DFT-PBE run on HfZr3Si3Ge (Pm) finished: formation energy = -0.87 eV per atom
PET-OMat-S+D3(BJ) (machine-learned potential) run on Y3Sc2InN6 (P3m1) finished: formation energy = -1.62 eV per atom
WC run on Au3Ca3PSb2 (P-6) (remark: doubtful: it includes the strain energy of another functional's geometry) finished: formation energy = -0.81 eV per atom
PET-OMAD-S (machine-learned potential) run on LuS6V (Pm), atomically thin sheet, 1 layer (remark: doubtful: it includes the strain energy of another functional's geometry) finished: formation energy = -0.84 eV per atom
MACE-MPA-0+D3(BJ) (machine-learned potential) run on In5GaSe6, sheet finished: formation energy = -0.46 eV per atom
DFT-r2SCAN run on NaAlI4 (Pnma) finished: formation energy = -1.20 eV per atom
DFT-PBE run on MnP-type NiSi finished: formation energy = -0.47 eV per atom [observed: formation enthalpy = -20.6 kcal/mol (298 K)]
DFT-PBE run on PtInAl (F-43m) finished: formation energy = -0.59 eV per atom
MACE-MPA-0 (machine-learned potential) run on Ge2Sc2Se5 (P-3m1) (remark: doubtful: it includes the strain energy of another functional's geometry) finished: formation energy = -0.98 eV per atom
DFT-PBE run on ZnCd3SSeTe2 (Pmm2) finished: formation energy = -0.52 eV per atom
MACE-MPA-0+D3(BJ) (machine-learned potential) run on Hf4SSe6Te (P3m1) finished: formation energy = -1.35 eV per atom
DFT-PBEsol run on NaNiSe2 (C2/c) finished: formation energy = -0.47 eV per atom
DFT-PBE run on epsilon-Ag3Sn (Pmmn) finished: formation energy = -0.02 eV per atom [observed: formation enthalpy = -18.76 kJ/mol (298.15 K, solid-state EMF at 327-427 K)]
SCAN run on AlAuNb6 (Pm-3) (remark: doubtful: it includes the strain energy of another functional's geometry) finished: formation energy = -0.25 eV per atom
DFT (LDA) run on Al2As3Ga2Sb (Cm) (remark: doubtful: it includes the strain energy of another functional's geometry) finished: formation energy = -0.32 eV per atom
DFT (LDA) run on MgSSeZn (P3m1) (remark: doubtful: it includes the strain energy of another functional's geometry) finished: formation energy = -1.00 eV per atom
DFT-r2SCAN run on PtSn4 (Ccce) (remark: doubtful: it includes the strain energy of another functional's geometry) finished: formation energy = -0.22 eV per atom
DFT-r2SCAN run on alpha-GeTe (R3m) (remark: doubtful: it includes the strain energy of another functional's geometry) finished: formation energy = -0.03 eV per atom [observed: formation enthalpy = -7.8 kcal/mol (298 K)]
revPBE run on AsPTa2 (P-6m2) (remark: doubtful: it includes the strain energy of another functional's geometry) finished: formation energy = -0.66 eV per atom
DFT (LDA) run on AgMgZn (Cmcm) finished: formation energy = -0.01 eV per atom
DFT-r2SCAN run on VMoN2 (P-3m1) finished: formation energy = -0.91 eV per atom
PET-OMAD-S (machine-learned potential) run on InAlGaAs3 (C2221) finished: formation energy = -0.30 eV per atom
PBE+D3(BJ) run on Ge2P2Te (P-3m1), atomically thin sheet, 1 layer finished: formation energy = 0.19 eV per atom
DFT-PBEsol run on Nb2W2S4Te3Se, sheet finished: formation energy = -0.64 eV per atom
MACE-MPA-0+D3(BJ) (machine-learned potential) run on HfO8SiTiZr (I-4m2) finished: formation energy = -3.37 eV per atom
PET-OMAD-S+D3(BJ) (machine-learned potential) run on K2TeCl6 (Fm-3m) finished: formation energy = -1.39 eV per atom
PW91 run on SeTe (P4/mmm) (remark: doubtful: it includes the strain energy of another functional's geometry) finished: formation energy = 0.12 eV per atom
DFT-PBEsol run on B4Rb4S3Se9 (P1) finished: formation energy = -0.60 eV per atom
MS2 run on GeO8Ti3 (R3m) (remark: doubtful: it includes the strain energy of another functional's geometry) finished: formation energy = -2.64 eV per atom
DFT (LDA) run on GeNi3RuSi (Pmn2_1) (remark: doubtful: it includes the strain energy of another functional's geometry) finished: formation energy = -0.45 eV per atom
DFT-PBE run on C3Nb2Ti (Immm) finished: formation energy = -0.74 eV per atom
DFT-PBE run on rutile (O2Ti) (remark: doubtful: it includes the strain energy of another functional's geometry) finished: formation energy = -3.03 eV per atom [observed: formation enthalpy = -225.7 kcal/mol (rutile)]